Task: estimate the HSE06 result for TiSO₅ [Pnma] (under +1.5% shear between [100] and [001]).
Answer: calculated smallest direct gap 3.627 eV

Task: estimate the PBE result for ordered Hf₀.₂₅Zr₀.₇₅O₂ [Immm].
Answer: calculated bandgap energy 3.59 eV

Task: estimate the PBEsol result for InGa₃Se₃S [P3m1] (+2% equibiaxial strain in (0001)).
Answer: calculated smallest direct gap 0.278 eV

Q: What does PBEsol give for ilmenite CoMnO₃ (remark: not the ground state)?
A: The cell parameter a is 4.850 Å, the c is 13.71 Å, the density is 5.772 g/cm3, the avg. NN distance rNN is 1.906 Å, the shortest Mn–neighbor distance in the first coordination shell is 1.889 Å and the longest Mn bond length in the first coordination shell is 1.930 Å.
Experiment gives it a = 4.933, c = 13.71 Å (ilmenite, 298 K).

Task: estimate the WC result for cubic double perovskite Sr₂CrWO₆.
Answer: magnetic moment 0.20 μB per atom

Q: What does r2SCAN give for CoSi2 [I4/mmm]?
A: The density of states within about 0.2 eV of the Fermi energy is 0.288 states/eV per atom and the average Fermi velocity is 6.894 10⁵ m/s.

Task: estimate the PBEsol result for Co₄HfZrSi₄ [Cmmm].
Answer: cell parameter a 5.228 Å, unit-cell parameter b 9.552 Å, c 5.228 Å, density 7.858 g/cm3, avg. NN distance rNN 2.346 Å and shortest Co–neighbor distance in the first coordination shell 2.217 Å

Q: What does PBEsol give for SrRuO3 [I4/mcm]?
A: The V/N is 11.9 Å³ per atom.
When SrRuO3 (Pnma) is measured, the volume is 12.08 Å³/atom (diffraction).

Q: What does r2SCAN give for Sr2Mn2ZnSb3 [I4mm]?
A: The magnetic moment is 0.90 μB per atom.

Q: What does TPSS give for P [Cmce] (+1% biaxial strain in the (010) plane)?
A: The density of states within about 0.2 eV of the Fermi energy is 0.035 states/eV per atom.

Q: What does PET-OMat-S (machine-learned potential) give for hexagonal close-packed La?
A: The V/N is 37.6 Å³ per atom.
As measured, La (Fm-3m) has a volume of 37.13 Å³/atom (diffraction).

Task: estimate the PBE+D3(BJ) result for Janus SnSSe.
Answer: bulk modulus 35 GPa

Q: What does SevenNet-l3i5 (machine-learned potential) give for Ta₇CrN₈ [P3̄m1]?
A: The lowest q = 0 optical phonon frequency ν_opt (minus sign if imaginary) is -242.2 cm-1.

Q: What does MACE-MPA-0 (machine-learned potential) give for Zn₂SiO₄ [I4/mmm]?
A: The E_form is -1.73 eV/atom.
In experiments on Zn2SiO4 (R-3), the formation enthalpy is -1636.7 kJ/mol (298 K).

Q: What does rigid-ion Morse (force field) give for Ba₂ZrTiO₆ [P4/mmm] (uniaxial [001] strain of +1%)?
A: The E(ε) − E(0) is 1.040 meV/atom and the uniaxial normal stress (compression negative) is 2.370 GPa.

Q: What does PBE+D3(BJ) give for 2H-SnS₂ [P3̄m1] (remark: without LO-TO splitting)?
A: The maximum zone-center phonon frequency (no LO-TO splitting) is 335 cm-1.
Experiment gives SnS2 (P-3m1) a highest zone-centre phonon of 339 cm⁻¹ (single crystal, room-temperature far-infrared reflectivity).

Q: What does MACE-MPA-0 (machine-learned potential) give for wurtzite InAs [P63mc]?
A: The lowest q = 0 optical phonon frequency ν_opt (minus sign if imaginary) is 46.90 cm-1.

Task: estimate the PBE result for ordered Ge₀.₇₅Si₀.₂₅O₂ [C2] (-0.8% equibiaxial strain in (010)).
Answer: orientationally averaged effective hole mass (harmonic average) 2.907 m0, E(ε) − E(0) 0.508 meV/atom and avg. in-plane stress (+ = tension) -0.367 GPa

Q: What does HSE06@PBE give for paraelectric LiNbO₃ (+0.5% equibiaxial strain in (0001))?
A: The calculated bandgap energy is 4.43 eV.
Measurements on unstrained LiNbO3 (R3c) find an optical gap of 3.7 eV (298 K).

Q: What does PBE give for Ta2Nb2CN3 [P3m1] (+1% biaxial strain in the (0001) plane)?
A: The V/N is 11.0 Å³ per atom.

Task: estimate the rigid-ion Morse (force field) result for ordered Mg₀.₅Zn₀.₅O [Pmn2₁].
Answer: G_VRH 33.82 GPa and Young's modulus E in the Hill approximation 93.67 GPa

Task: estimate the LDA result for TiMoAl₄ [Amm2].
Answer: E_form -0.31 eV/atom

Task: estimate the HSE06@PBE result for ordered AlSb₀.₂₅As₀.₇₅ [P4̄3m] (+0.75% equibiaxial strain in (001)).
Answer: calculated bandgap energy 1.29 eV

Task: estimate the HSE06@PBE result for β-Si₃N₄ (-1.5% equibiaxial strain in (0001)).
Answer: calculated bandgap energy 5.44 eV
Experimentally, unstrained Si3N4 (amorphous) has a band gap of 5.0 eV (298 K).

Q: What does r2SCAN give for TiHfCN [P4/mmm]?
A: The V/N is 11.1 Å³ per atom.

Q: What does PET-OMAD-S (machine-learned potential) give for SrB₆ [Pm3̄m] (uniaxial [110] strain of -2.4%) (remark: without LO-TO splitting)?
A: The maximum zone-center phonon frequency (no LO-TO splitting) is 1207 cm-1.

Q: What does PBEsol give for TiMoSi₄ [Amm2]?
A: The density of states within about 0.2 eV of the Fermi energy is 0.614 states/eV per atom.

Task: estimate the MACE-MPA-0 (machine-learned potential) result for Ge₃Hf₃N₈ [Pm].
Answer: E_form -0.75 eV/atom

Task: estimate the PET-OMAD-S (machine-learned potential) result for ordered AlAs₀.₅Sb₀.₅ [R3m] (remark: without LO-TO splitting).
Answer: maximum zone-center phonon frequency (no LO-TO splitting) 350 cm-1

Task: estimate the PET-MAD-S 1.6 (machine-learned potential) result for EuGe2-type BaSi₂ (-4.5% equibiaxial strain in (0001)).
Answer: V/N 24.0 Å³ per atom
Measurements on unstrained BaSi2 (P-3m1) find a volume of 25.20 Å³/atom (diffraction).

Q: What does HSEsol give for 2H-WSSe?
A: The calculated bandgap energy is 1.31 eV.
In experiments on WSSe (P3m1), the optical gap is 1.84 eV (film, 1 layer, photoluminescence band centre).

Task: estimate the PBE result for HfZr₂O₆ [C2] (ε = +2.4% along [100], all other strain components zero).
Answer: electron band mass 0.64 m0